DFT results

r²SCAN gives CaLa3Sn12 in P4/mmm a volume of 27.4 Å³/atom.
r²SCAN predicts that CoPt3Cu2 in Cmmm has a volume of 13.5 Å³/atom.
r²SCAN gives WNiPt in Imm2 a volume of 13.7 Å³/atom.
r2SCAN+U gives Na3Cr(CO3)(PO4) in P2_1/m a volume of 11.8 Å³/atom.
r²SCAN gives MgAg3Au in Cmcm a volume of 17.3 Å³/atom.
r2SCAN+rVV10 predicts that La7ZnCl12 in R-3 has a volume of 30.1 Å³/atom.
r2SCAN+rVV10 gives C6H18AsO6P3S6 in P-1 a volume of 12.4 Å³/atom. Measurements on it find a volume of 13.52 Å³/atom (296 K, diffraction).
r²SCAN predicts that Rb2CeCuF8 in P-1 has a volume of 16.4 Å³/atom.
r2SCAN+rVV10 gives Cs8Bi2S in Immm a volume of 48.3 Å³/atom.
r²SCAN gives KCu3F9 in Amm2 a volume of 13.3 Å³/atom.
r²SCAN gives Ac2Pt3GaSi4 in P-4m2 a volume of 19.3 Å³/atom.
r2SCAN+rVV10 predicts that BiAlS3 in P21/c has a volume of 23.6 Å³/atom.
r²SCAN predicts that LaYSc4 in Cmcm has a volume of 28.1 Å³/atom.
r2SCAN+rVV10 predicts that CsAuI4 in C2/c has a volume of 42.8 Å³/atom.
r²SCAN predicts that Hf3Cu4Ge2 in P-62m has a volume of 15.4 Å³/atom.
r2SCAN+rVV10 predicts that SrAg2TeSe4 in Imma has a volume of 24.6 Å³/atom.